First-principles data

DFT-PBE run on ordered Hf0.5Zr0.5PCl, two-dimensional (2D) nanosheet finished: VBM depth below vacuum = 5.8 eV
SCAN run on (0 1 0)-oriented orthorhombic HfSiO4 surface in Cmmm, 13.0 Å slab finished: VBM depth below vacuum = 7.6 eV
DFT (LDA) run on (11-20)-oriented rhombohedral YAgF4 surface in R-3m, 6.0 Å slab finished: VBM depth below vacuum = 6.9 eV
DFT-PBEsol run on (1 1 1)-oriented cuprite Cu2O surface, 7.3 Å slab finished: VBM depth below vacuum = 4.9 eV [experiment: ionisation energy = 5.78 eV ((111) face, 90 K, 6 eV laser photoemission)]
SCAN run on (1 1 0)-oriented B1 PbS surface, 4.2 Å slab finished: VBM depth below vacuum = 5.1 eV [experiment: PbS (Fm-3m): ionisation energy = 5 eV (photoemission threshold)]
DFT-PBE run on alpha-SnSe in Pnma, sheet, 1 layer finished: VBM depth below vacuum = 4.3 eV [experiment: SnSe (orthorhombic (GeS-type, Pnma)): ionisation energy = 4.92 eV ((100) face, XPS secondary cut-off)]
DFT-PBE run on CrBr3, two-dimensional (2D) nanosheet finished: VBM depth below vacuum = 6.3 eV
PBE0@PBE run on Bi3SbTe6 in Cm, sheet, 2 layers (remark: doubtful) finished: VBM depth below vacuum = 5.5 eV
PBE0@PBE run on beta-Ga2Se3 in Cc, (010) surface, 11.7 Å film finished: VBM depth below vacuum = 6.3 eV
LAK run on (1 0 0)-oriented orthorhombic NbVO5 surface in Pmn21, 7.4 Å slab finished: VBM depth below vacuum = 7.4 eV
WC run on (11-20)-oriented rhombohedral GaInO3 surface in R3c, 7.9 Å slab finished: VBM depth below vacuum = 6.8 eV
optB88-vdW run on Pt2SSe3 in Pm, sheet, 1 layer (remark: doubtful) finished: VBM depth below vacuum = 5.8 eV
PBE+D3(BJ) run on (0 0 1)-oriented rock-salt ZnO surface in Fm-3m, 6.4 Å slab finished: VBM depth below vacuum = 5.1 eV [experiment: ZnO (P63mc): ionisation energy = 7.92 eV]
PBE0@PBE run on (1 0 0)-oriented tetragonal BaLaGaO4 surface in I4mm, 7.9 Å slab finished: VBM depth below vacuum = 6.0 eV
PBEsol+D3 run on GeS2 in P42/nmc, sheet, 1 layer finished: VBM depth below vacuum = 5.6 eV
SCAN run on trigonal Tl3As5O9 in P31m, two-dimensional (2D) nanosheet, 1 monolayer (remark: doubtful) finished: VBM depth below vacuum = 7.7 eV